Computed values

weberite-type Na2MgCrF7
functional: r2SCAN+U
shear modulus of elasticity: 40 GPa
modulus of elasticity: 101 GPa

MnMo7S16 (space group Amm2)
functional: r2SCAN+rVV10
remark: the magnetic order is undecided
magnetic moment: 0.04 Bohr magnetons per atom

La2Rh4P3 (space group I-4m2)
functional: r²SCAN
magnetic moment: 0.00 Bohr magnetons per atom

RbTbMo2O8 (space group C2/c)
functional: HSE06
V/N: 13.5 Å3/atom

Lu2TiO5 (space group Cmcm)
functional: an optimally tuned hybrid (PBE-based)
tuned short-range Hartree–Fock exchange fraction: 24.0 %
Wannier function spread (tuning orbital): 1.13 Å²

Ca3In2Br8 (space group R-3m)
functional: r2SCAN+rVV10
enthalpy of formation: -1.79 eV/atom

BaCu2S2 (space group P-3m1)
functional: r²SCAN
magnetic moment: 0.00 Bohr magnetons per atom

MgGeI2Br2 (space group R-3m)
functional: HSE06+D3
calculated E_gap: 2.83 eV

CaPt4Si2(211) surface (space group P4_2/mnm)
functional: r²SCAN
electron work function: 4.37 eV

Zr4Cu3As8(001) surface (space group P-42m), slab: large
functional: r²SCAN
O adsorption energy (r2SCAN): -1.60 eV

zinc metagermanate ilmenite
functional: r2SCAN+U, scaled to measurement
photoluminescence (PL) emission energy of divalent manganese from r2SCAN with a Hubbard U correction: 1.89 eV

Ba2AuBi (space group Fm-3m)
functional: r²SCAN
bulk modulus: 33 GPa

MgSiAsP (space group I2_12_12_1), interstitial C atom (C(i))
functional: the study of a defect in DD-RSH-CAM (with r2SCAN's lattice and size correction)
donor ionisation energy EC − ED calculated with DD-RSH-CAM: 1.03 eV
defect acceptor level above the VBM (DD-RSH-CAM): 1.93 eV
deepest defect level from the nearest band edge (DD-RSH-CAM): 1.00 eV

wolframite-type scandium niobate, Nb-site W (W(Nb))
functional: r2SCAN, against HSE06's band edges
EC − ED: 1.01 eV
acceptor transition level relative to the valence band maximum: 4.59 eV
energy separation between the deepest defect level and the nearest band edge: 1.01 eV

Al2V2O7 (space group C2/c)
functional: r2SCAN+U
remark: the magnetic order is undecided
magnetic moment: 0.18 Bohr magnetons per atom

orthorhombic lanthanum cuprate
functional: r2SCAN+rVV10
shear modulus of elasticity: 67 GPa
modulus of elasticity: 174 GPa
experiment: shear modulus 62.92 GPa (ceramic, corrected to zero porosity), Young's modulus 161.1 GPa (ceramic, corrected to zero porosity)

La2Cu5Ga3 (space group Pm), (112) surface
functional: r²SCAN
surface energy: 1.19 J m⁻²

Cd2ZnSe3 (space group Imm2)
functional: HSE06
calculated E_gap: 1.71 eV
experiment: Cd2ZnSe3 (alloy, P63mc): band gap 1.99 eV (295 K, photoluminescence)

Hg7Cd8TaSe8S8 (space group P1)
functional: HSE06
calculated E_gap: 0.00 eV

AlGeTe (space group R-3m)
functional: DD-r2SCANH with spin-orbit coupling
lowest direct band-to-band transition energy minus band gap in DD-r2SCANH: 0.00 eV

Rb2Sn3O7 (space group P-1)
functional: r²SCAN
bulk modulus: 65 GPa

Bi7InV24O72 (space group C2)
functional: r²SCAN
D_calc: 4.16 g cm⁻³
ΔE vs. competing phases: 53 meV atom⁻¹
cohesive energy Ec: 5.49 eV/atom

Cs2CdTe2 (space group Ibam), (010) surface
functional: HSE06, as a correction to r2SCAN+rVV10
HSE06 ionisation potential (IP): 4.02 eV
EA (HSE06): 1.04 eV

ordered W0.6875Mo0.3125 (space group Pm)
functional: BEEF-vdW
V/N: 16.1 Å3/atom

BaCaPb(100) surface (space group Pnma)
functional: r2SCAN+rVV10
remark: about 0.6 eV more on a face of like energy
EA (semi-local DFT): 1.70 eV
ionization energy (IE) calculated with a semilocal XC functional: 2.18 eV

calcium metavanadate (CaV2O6) (space group C2/m)
functional: HSE06
calculated minimum direct band gap: 4.22 eV

NaTa3O8 (space group P2_1/c)
functional: r²SCAN
magnetic moment: 0.00 Bohr magnetons per atom

Be2Ge2As3P (space group C2)
functional: r²SCAN
magnetic moment: 0.00 Bohr magnetons per atom

HfTaN3 (space group Pnma), Hf-site As (As(Hf))
functional: r2SCAN, against HSE06's band edges
EC − ED: 0.18 eV
acceptor transition level relative to the valence band maximum: 0.34 eV
energy separation between the deepest defect level and the nearest band edge: 0.18 eV

L12 lanthanum tristannide(111) surface (space group Pm-3m)
functional: r²SCAN
electron work function: 3.61 eV

SrCu9Si2(301) surface (space group I4_1/amd)
functional: r²SCAN
surface energy: 1.45 J m⁻²

Mg3Pt5 (space group Cmmm)
functional: r²SCAN
enthalpy of formation: -0.77 eV/atom